Computed values

Compound; Symmetry; System; measured; Functional; Remark; Result
MnFe3CoPd2Ni; C2/m; -; -; DFT-PBEsol; -; calculated energy gap 0.00 eV
FeCoPd4; P4/mmm; (1 0 1) surface, 10.5 Å thick film; -; DFT-PBEsol; -; surface energy γ 2.09 J m-2
LaNiO3; R-3c; Br substitutional on O, substituted fraction x = 1/24; -; hybrid DFT (HSE06); -; "spin polarisation near the Fermi level 100 %; total magnetic moment per cell 9 Bohr magnetons"
HRhS2; Pmn21; sheet, 2 layers; -; TM; -; calculated direct gap Eg,dir 0.738 eV
Zr5Ru4Ni; P4/mmm; (101) surface, 9.5 Å film; -; DFT (LDA); -; electron work function 3.34 eV
CsNaHgF6; P312; (11-20) surface, 8.9 Å thick film; -; hybrid DFT (HSE06); doubtful: this k-mesh is coarse for a metal; valence band maximum below the vacuum level 8.23 eV
TaPdZn2; P4/mmm; (1 1 0) surface, 4.1 Å thick film; -; DFT (r2SCAN); -; surface energy γ 1.70 J m-2
MgCu2SiSSe3; Cm; (0 1 0) surface, 7.9 Å thick film; -; DFT (r2SCAN); -; valence band maximum below the vacuum level 5.78 eV
MnCoGa2; I4/mmm; Sn substitutional on Ga, substituted fraction x = 1/16; -; DFT (r2SCAN); doubtful: it relaxed to a cell whose proportions differ from the given one's by over 8%; substitution energy 1.09 eV
Zr4MnRh3; P4/mmm; (1 1 0) surface, 4.6 Å thick film; -; DFT-PBEsol; -; electron work function 3.69 eV
Na6TeSeH2; Fm-3m; -; -; OFR2; -; electron effective mass m* 0.32 m_e
MnAgIn2Se4; I-42m; -; -; DFT-PBEsol; -; formation energy -0.31 eV atom⁻¹
zinc telluride (ZnTe); Pmmn; (0 1 0) surface, 13.2 Å thick film; ZnTe (cubic): ionisation energy = 5.76 eV (298 K, photoelectric threshold); DFT-PBEsol; -; valence band maximum below the vacuum level 5.06 eV
Hf4BN2; Cmcm; O substitutional on N, substituted fraction x = 1/12; -; hybrid DFT (HSE06); -; density of states within about 0.4 eV of the Fermi energy 0.242 states/eV per atom
BeZnTe2; I-42d; (110) surface, 10.3 Å film; -; hybrid DFT (HSE06); -; CBM depth below vacuum 3.19 eV
Y5ScCu4; P4/mmm; neutral Sc-on-Cu antisite (site 1 of 2), 40 atoms per supercell, pure elements as reference; -; MACE-MPA-0 (machine-learned potential); -; formation enthalpy 1.47 eV
MgHgO2; R-3m; -; -; hybrid DFT (HSE06); -; mean atomic volume 13.4 A^3/atom
Bi4Te3; C2/m; -; Bi4Te3 (R-3m): volume = 34.22 Å³/atom (diffraction); SG4; -; mean atomic volume 33.3 A^3/atom
Ge2SSe; P2_1/c; nanosheet, N = 2 layers; -; DFT (LDA); -; cleavage energy 0.55 J m-2
TiMo2Si5Ge; C2; -; -; DFT-PBEsol; -; "density of states within about 0.4 eV of the Fermi energy 0.379 states/eV per atom; energy relative to the composition-weighted average of TiMo2Ge6 and TiMo2Si6 in their C222 forms 12.78 meV per atom"
Hf2MoGa5; I4/mmm; neutral Ga-on-Mo antisite, 32 atoms/cell; -; r2SCAN+SOC; -; density of states within about 0.4 eV of the Fermi energy 0.379 states/eV per atom
W2Si; I4/mcm; neutral C interstitial, 24 atoms/cell; -; DFT-PBEsol; -; density of states within about 0.4 eV of the Fermi energy 0.531 states/eV per atom
La2Ni2Au; Cmmm; (100) surface, 7.8 Å film; -; HSEsol; doubtful: it includes the strain energy of another functional's geometry; surface energy γ 1.24 J m-2
α-lithium magnesium nitride; F-43m; (1 1 0) surface, 5.3 Å thick film; bulk LiMgN (alloy, Fm-3m): band gap = 3.2 eV (photoacoustic spectroscopy); GW (G0W0 from r2SCAN); -; calculated energy gap 2.38 eV
La4Pt3Ni; Pmm2; Au substitutional on Ni, substituted fraction x = 1/4; -; rMS-RPBEl; doubtful: the average over energy may be far from the value at the Fermi level itself, and can even change the other way; density of states within about 0.4 eV of the Fermi energy 0.745 states/eV per atom
Pb4SnS3Se2; Cm; P substitutional on Se (next to 6 Pb), substituted fraction x = 1/6; -; DFT-PBEsol; -; substitution energy 1.56 eV
CrMnIrSi; -; (110) film, about 8 Å thick, with Ti for the outermost Cr; -; DFT (r2SCAN); doubtful; calculated energy gap 0.00 eV
Sb2SeTe2; -; neutral Te-on-Sb antisite (next to 2 Se and 4 Te) in a sheet, 20 atoms/cell; -; hybrid DFT (HSE06); doubtful: a missing or small moment may come from starting with too little spin, or none; electron work function 4.66 eV
RbK3Au2P2; Pm; neutral interstitial Au, 32 atoms per supercell, pure elements as reference; -; DFT-PBEsol; doubtful; formation enthalpy 1.42 eV
ZrW2MoN2; P4mm; (1 1 0) surface, 6.4 Å thick film; -; rev-vdW-DF2; doubtful: it includes the strain energy of another functional's geometry; surface energy γ 2.19 J m-2
La2AgCu; -; (110)-oriented film, t ≈ 8 Å, outermost Ag atoms replaced with Li; -; hybrid DFT (HSE06); -; density of states within about 0.2 eV of the Fermi energy 0.784 states/eV per atom
CuAu-type NiPt; -; Zn substitutional on Pt, substituted fraction x = 1/16; -; BEEF-vdW; doubtful: it includes the strain energy of another functional's geometry; substitution energy -0.44 eV